Computed values

We ran DFT (r2SCAN) on Y$_{3}$AsTe$_{2}$ (space group #164) and found that its enthalpy of formation is -1.69 eV per atom. We ran hybrid DFT (HSE06) on Ca$_{2}$Sn$_{2}$SiP (space group #99) (remark: doubtful: it includes the strain energy of another functional's geometry) and found that its enthalpy of formation is -0.43 eV per atom. We ran r2SCAN+D3(BJ) on Sb$_{4}$Al$_{3}$PAs$_{6}$ (space group #160) and found that its enthalpy of formation is -0.06 eV per atom. When CdBe$_{6}$S$_{7}$ (space group #160) is calculated with DFT-PBEsol, the enthalpy of formation is -0.98 eV per atom. We ran hybrid DFT (HSE06) on NbZrGe$_{2}$As$_{2}$ (space group #99) and found that its enthalpy of formation is -0.71 eV per atom. When PdSn$_{2}$ (space group #58) is calculated with DFT-PBEsol, the enthalpy of formation is -0.39 eV per atom. Measurements on PdSn2 (I41/acd) find a formation enthalpy of -150 kJ/mol (at 300 K, by direct drop calorimetry). We ran DFT (r2SCAN) on MoWCo6 (space group Cmmm) (remark: doubtful) and found that its enthalpy of formation is 0.13 eV per atom. When NbV$_{3}$Fe$_{4}$Sb$_{4}$ (space group #215) is calculated with r2SCAN+rVV10 (remark: doubtful: it includes the strain energy of another functional's geometry), the enthalpy of formation is -0.14 eV per atom.